First-principles data

Cu2AsBr (space group P3m1), +1.5% uniaxial strain along [11-20]; DFT (PBE); calculated band-gap energy 0.0 eV
α-Sn (space group Fd-3m); PBE+D3; N(E) within ~0.2 eV of E_F 0.075 states/eV per atom
MoSn₂ (space group P6₂22); HSE06@PBE (remark: doubtful: the step to a band edge, which was taken from another method's bands, may not hold here); calculated band-gap energy 0.6 eV
BrPW (space group P6̄m2), keeping the WPI lattice; DFT (r2SCAN); N(E) within ~0.2 eV of E_F 0.983 states/eV per atom
thortveitite-type O₇Sc₂Si₂, (001) in-plane biaxial strain of +2%; DFT (PBEsol); electron effective mass m* 2.03 m_0
As₂Ga₇P₄Sb (space group Cm); SevenNet-l3i5 (machine-learned potential) (remark: without LO-TO splitting); top zone-centre optical mode 337 cm-1
In2Si2O7 (space group C2/m), +2% biaxial strain in the (001) plane; PET-MAD-S 1.6 (machine-learned potential); strain energy 6.376 meV/atom; mean biaxial stress (tension positive) 4.185 GPa
CrMnS₂ (space group P4/mmm); WC; magnetic moment per atom 2.1 Bohr magnetons per atom
Ti3Ir3GeSi2 (space group P-62m); MACE-MPA-0 (machine-learned potential) (remark: without LO-TO splitting); top zone-centre optical mode 374 cm-1
GeWO5 (space group I4mm); MACE-MPA-0 (machine-learned potential) (remark: without LO-TO splitting); top zone-centre optical mode 952 cm-1
CN₂V₂W (space group Amm2), (001) in-plane biaxial strain of +4.5%; DFT (PBEsol); lattice parameter a 2.837 Å; b-axis lattice constant 2.924 Å; unit cell dimension c 14.08 Å; ρ_calc 9.265 g/cm3; mean nearest-neighbour distance 2.111 Å; shortest bond length from V to its first coordination sphere 2.088 Å
Pt2Ge (space group P63/mmc); LAK (remark: doubtful: it includes the strain energy of another functional's geometry); E_f -0.2 eV per atom
MgPbO2 (space group P4/nmm); r2SCAN+rVV10; orientationally averaged effective hole mass (harmonic average) 1.016 m_0
Bi3Se4Br (space group C2/m), +1.6% uniaxial strain along [010], other dimensions held; DFT (PBEsol); mean nearest-neighbour distance 2.813 Å; shortest bond length from Se to its first coordination sphere 2.721 Å; first-shell Se bond distance (max.) 2.847 Å
MnCoPt2 (space group Pmmm); DFT (PBEsol); lattice parameter a 2.700 Å; b-axis lattice constant 3.660 Å; unit cell dimension c 5.392 Å; ρ_calc 15.71 g/cm3; mean nearest-neighbour distance 2.638 Å; shortest bond length from Co to its first coordination sphere 2.633 Å
NaBiTi2O6 (space group P4mm), at 8 GPa; DFT-LDA (remark: doubtful); orientationally averaged effective hole mass (harmonic average) 1.491 m_0
L12 Al₃Y (space group Pm3̄m); LDA (VWN); N(E) within ~0.2 eV of E_F 0.298 states/eV per atom
Al₃La₂O₉Y (space group Cmmm), (001) in-plane biaxial strain of +0.8%; DFT (PBEsol); lattice parameter a 5.335 Å; b-axis lattice constant 15.99 Å; unit cell dimension c 3.719 Å; ρ_calc 6.194 g/cm3; mean nearest-neighbour distance 2.024 Å; shortest bond length from Al to its first coordination sphere 1.859 Å
Cu2InAlO4 (space group P-3m1); PBE+U+D3(BJ); single-crystal elastic constant C33 410.1 GPa; single-crystal elastic constant C44 15.95 GPa; isotropic Poisson ratio (VRH) 0.364; polycrystalline longitudinal elastic wave velocity v_l 5.800 km/s; aggregate shear-wave velocity V_S 2.684 km/s; Θ_D (elastic) 393.1 K
Cu₃In₂O₆Sc (space group C2/m), (001) in-plane biaxial strain of +1.6%; WC; electron effective mass m* 0.61 m_0
CuO (space group P4₂/mmc), (001) in-plane biaxial strain of +1.5%; DFT-LDA; lattice parameter a 2.903 Å; unit cell dimension c 4.998 Å; ρ_calc 6.273 g/cm3; mean nearest-neighbour distance 1.915 Å; shortest bond length from Cu to its first coordination sphere 1.915 Å; first-shell Cu bond distance (max.) 1.915 Å [experiment: unstrained CuO (monoclinic, C2/c): density = 6.4 g/cm³ (298 K)]
BaO₃Ti (space group Amm2), (001) in-plane biaxial strain of -2%; rigid-ion Morse (force field) (remark: doubtful); strain energy 11.62 meV/atom; mean biaxial stress (tension positive) -7.470 GPa
OSn, 2D form; DFT-LDA; electron affinity 2.8 eV
zinc-blende CSn; DFT-LDA; orientationally averaged effective hole mass (harmonic average) 0.187 m_0
C₂N₂Nb₃Zr (space group Pm); MACE-MPA-0 (machine-learned potential); compression modulus 291 GPa
AlGaInSb₃ (space group P3m1), strained +6.75% in shear between [11̄00] and [0001]; DFT-LDA; calculated band-gap energy 0.0 eV
Pt₂Si (space group P6₃/mmc), at 16 gigapascals; PET-OMAD-S (machine-learned potential); atomic volume 14 Å^3/atom [experiment: Pt2Si (I4/mmm) at ambient pressure: volume = 15.49 Å³/atom (diffraction)]
alpha-NiS (space group P63/mmc), started as P63/mmc; MACE-MPA-0 (machine-learned potential); E_f -0.3 eV per atom [experiment: formation enthalpy = -92.8 kJ/mol (NiAs type, 298 K)]
As₃B₂Sc (space group P3̄m1); PBE+D3(BJ); N(E) within ~0.4 eV of E_F 0.528 states/eV per atom
GeSSe (space group Pc); GLLB-SC; electron effective mass m* 0.70 m_0
PbTiN2 (space group P3m1); DFT (PBE) (remark: doubtful: it includes the strain energy of another functional's geometry); E_f -0.4 eV per atom
In5AlN6 (space group Pmm2); optB88-vdW (remark: doubtful: it includes the strain energy of another functional's geometry); E_f -0.4 eV per atom